Calculated properties

compound  symmetry  system  functional  remark  result  measured
Li3LuBi2  P-3m1  -  HSE06  -  magnetic moment 0.00 μB/atom  -
AgUF6  P42/mcm  -  r2SCAN+U  -  ρ 6.35 g/cm^3  -
Ba2TiO4  I4/mmm  -  r²SCAN  -  calculated electronic band gap 2.20 eV  -
Rb2ZnPdF6  I4/m  -  r²SCAN  -  mean atomic volume 15.8 A^3/atom  -
V3O5  Cmc21  -  r2SCAN+U  -  mean atomic volume 11.2 A^3/atom  V3O5 (C2/c): volume 10.17 Å³/atom (diffraction)
EuSO3  P21/m  -  r2SCAN+rVV10  the magnetic order is undecided  magnetic moment 1.40 μB/atom  -
Sc4Mg4B6O5  R-3m  -  PBE  -  calculated electronic band gap 0.00 eV  -
inverse spinel Co2VO4  Imma  -  r2SCAN+U  -  calculated electronic band gap 0.97 eV  -
FeRh2O6  P42/mnm  -  r2SCAN+U  -  ρ 6.36 g/cm^3; energy relative to the most stable decomposition products 50 meV atom⁻¹; DOS(E_F) 0.21 per eV per atom  -
LuVO3  Pnma  -  PBE  -  mean atomic volume 11.1 A^3/atom  -
SnH4  I-42m  -  rev-vdW-DF2  -  formation energy per atom 0.27 eV atom⁻¹  -
Cs8S3  Pm-3m  -  PBE  -  mean atomic volume 54.1 A^3/atom  -
LiRuO3  R-3  double counting: following, kelvin: 600  PBEsol+DMFT at 600 K, paramagnetic  -  calculated paramagnetic-phase band gap from dynamical mean-field theory 0.6 eV; largest screened local moment along one axis from paramagnetic DMFT 2.2 μ_B; maximum instantaneous local moment along a single axis (DMFT) 2.58 μ_B  -
Ra3FeO5  I422  -  r²SCAN  -  mean atomic volume 18.8 A^3/atom  -
CsAuUTe3  Cmcm  -  PBE  -  ρ 7.14 g/cm^3; energy relative to the most stable decomposition products -44 meV atom⁻¹; cohesion energy 3.62 eV atom⁻¹; DOS(E_F) 0.54 per eV per atom  -
Lu11Ag9F42  P-6  -  HSE06  -  calculated electronic band gap 4.60 eV  -
Ti3Fe3GeAs2  P-62m  -  r²SCAN  -  mean atomic volume 14.0 A^3/atom  -
Sr2Be3O5  P-6  spin-restricted  r²SCAN  -  bulk modulus B 118 GPa  -
YFe4Ge2  Pnnm  double counting: fixed, kelvin: 600  PBEsol+DMFT at 600 K with a fixed double counting  -  percentage of magnetic-ion-derived states at the poorer edge of the DMFT gap E_g, reported as 0 if E_g is zero or set by a wide band 0.0 %; DMFT lasting moment m averaged over the Fe sites 1.5 μ_B  -
CsNaSn2Se5  Cc  -  PBEsol  -  mean atomic volume 30.7 A^3/atom  -
AgBiOS  P4/nmm  -  HSE06+D3  -  mean atomic volume 16.9 A^3/atom  -
La2PdSe4  I-42d  -  r2SCAN+rVV10  -  formation energy per atom -1.54 eV atom⁻¹  -
Ta6Ni5B4  Immm  -  PBE  -  ρ 12.97 g/cm^3; energy relative to the most stable decomposition products 66 meV atom⁻¹; cohesion energy 7.05 eV atom⁻¹; DOS(E_F) 0.55 per eV per atom  -
Co2OCl2  Fddd  -  r²SCAN  -  maximum magnetic moment on an individual atom 2.40 μ_B; magnetic polarization J 0.00 T; energy of the lowest non-ferromagnetic order relative to the ferromagnetic state -94 meV per magnetic atom  -